Computed values

Task: estimate the HSEsol result for Ti2WAl2 (C2/m) (-1.2% biaxial strain in the (001) plane).
Answer: mean atomic volume 15 Å^3/atom

Task: estimate the DFT-PBEsol result for orthorhombic NiAu2 (Cmmm, #65) (Cmmm order) (remark: doubtful: it relaxed to a cell whose proportions differ from the given one's by over 8%).
Answer: electronic DOS in a window of about ±0.4 eV centered on the Fermi energy 1.223 states/eV per atom, maximum zone-centre phonon frequency ω_max of the modelled cell 198.9 cm⁻¹ and energy difference ΔE with respect to the I4/mmm ordered configuration 36.52 meV/atom

Task: estimate the LAK result for cubic strontium titanium trioxide (Pm-3m, #221) (+3% shear strain between [001] and [110]).
Answer: onset energy of strong light absorption (abs. coeff. 10/μm) 3.207 eV, reflectance (589 nm) 17.93 %, 589 nm refractive index 2.469, extinction coefficient at 589 nm 0.000, 193 nm refractive index 1.634 and extinction coefficient at 193 nm 0.757
Experimentally, unstrained SrTiO3 (Pm-3m) has a refractive index of 2.409 (single crystal, at 589 nm).

Task: estimate the PET-MAD-S 1.6 (machine-learned potential) result for rhombohedral Cd6Cu (R-3, #148) (on the lattice of Ag6Cu).
Answer: second-order elastic constant C44 17.20 GPa, VRH Poisson's ratio 0.434, polycrystalline longitudinal elastic wave velocity vl 3.936 km s⁻¹, polycrystalline transverse sound velocity 1.339 km s⁻¹ and θD from elastic constants 177.7 K

Q: What does HSEsol give for orthorhombic YTaN2O (Ima2, #46)?
A: The calculated lowest direct band-gap energy E_dir is 2.211 eV.
As measured, YTaN2O (alloy, Pnma) has a band gap of 2.1 eV (diffuse reflectance).

Task: estimate the DFT (r2SCAN) result for orthorhombic Ba2InP2 (Cmc2_1, #36) (+1% biaxial strain in the (001) plane).
Answer: strain energy 1.089 meV/atom and average in-plane normal stress (+ tensile, − compressive) 0.578 GPa

Task: estimate the SCAN0 result for monoclinic manganous carbonate (P2/c, #13) (spins up-up-down).
Answer: calculated energy band gap 6.1 eV

Q: What does DD-PBE0 give for InAl5P2As4 (P3m1) (-1% biaxial strain in the (0001) plane)?
A: The calculated energy band gap is 1.1 eV.

Task: estimate the DFT-PBEsol result for Co2PdSiO4 (Fmm2) (+3% biaxial strain in the (001) plane).
Answer: mean atomic volume 11 Å^3/atom

Task: estimate the DFT (r2SCAN) result for monoclinic HgZn4SeTe4 (Cm, #8) (at 6 GPa).
Answer: mean atomic volume 26 Å^3/atom

Task: estimate the rev-vdW-DF2 result for rhombohedral strontium indium oxide (R-3m, #166) (on the lattice of SrBi2O4) (remark: doubtful: a control may not isolate what it is meant to, or may not be quite as described).
Answer: second-order elastic constant C44 28.92 GPa

Task: estimate the PET-OMat-S (machine-learned potential) result for tetragonal BaCoRhP2 (I-4m2, #119) (remark: without LO-TO splitting).
Answer: highest Γ-point phonon frequency 367 cm⁻¹

Task: estimate the MVS result for Sc3YN2 (P63/mmc).
Answer: calculated energy band gap 0.0 eV

Task: estimate the DFT (r2SCAN) result for Mn2Co4SiGe (P4/mmm).
Answer: lattice parameter a 3.982 Å, c-axis length 5.645 Å, mass density 8.281 g/cm3, mean nearest-neighbour distance 2.431 Å, shortest center-to-vertex distance in the Co coordination polyhedron 2.421 Å and maximum first-shell bond length around cobalt 2.891 Å

Q: What does DFT-PBEsol give for tetragonal BaCoGa6 (P4/mmm, #123)?
A: The mean atomic volume is 19 Å^3/atom.

Task: estimate the DFT (r2SCAN) result for monoclinic HfNb2MoC4 (C2/m, #12) (+1.5% uniaxial strain along [001]).
Answer: calculated energy band gap 0.0 eV

Task: estimate the DFT (r2SCAN) result for In5GaP4Sb2 (Cm) (-0.8% biaxial strain in the (001) plane).
Answer: lattice parameter a 15.77 Å, length of lattice vector b 4.221 Å, c-axis length 10.24 Å, mass density 5.117 g/cm3, mean nearest-neighbour distance 2.539 Å and shortest center-to-vertex distance in the Ga coordination polyhedron 2.369 Å

Task: estimate the HISS result for monoclinic K3Rb3H4Br2 (C2, #5) (remark: without LO-TO splitting).
Answer: highest Γ-point phonon frequency 642 cm⁻¹

Task: estimate the DFT (r2SCAN) result for monoclinic Y3Te2S2 (C2/m, #12).
Answer: mean atomic volume 30 Å^3/atom

Q: What does DFT-PBEsol give for orthorhombic MnAu5 (Pmmn, #59) (-2.4% biaxial strain in the (100) plane)?
A: The magnetization M is 0.7 μB per atom.

Task: estimate the hybrid DFT (HSE06) result for cubic Sr2CuSb (Fm-3m, #225).
Answer: calculated energy band gap 0.5 eV

Q: What does DFT (r2SCAN) give for tetragonal Fe2Ni9As (P4/mmm, #123) (at 5 GPa)?
A: The electronic DOS in a window of about ±0.4 eV centered on the Fermi energy is 0.657 states/eV per atom, the spin polarisation in the vicinity of the Fermi level is -51.29 % and the maximum atom-resolved spin moment is 3.176 Bohr magnetons.

Task: estimate the MGGAC result for ErIrSi3 (I4mm) (-1.6% uniaxial strain along [001]).
Answer: magnetization M 0.5 μB per atom

Task: estimate the DFT (r2SCAN) result for orthorhombic Au3InSb2 (Cmcm, #63) (+2% uniaxial strain along [100]).
Answer: calculated energy band gap 0.0 eV